DFT results

Within a Pourbaix diagram (r2SCAN, with tabulated energies of ions and oxides), NbS [#187] (pH: 7) is found to have a driving force to decompose in water at pH 7 and 1.23 V of 6.90 eV per atom, a share of its atoms other than O and H that dissolve or leave as gas at pH 7 and 1.23 V of 50 % and a volume of the solids with oxygen that it turns into at pH 7 and 1.23 V, over its own of 1.4.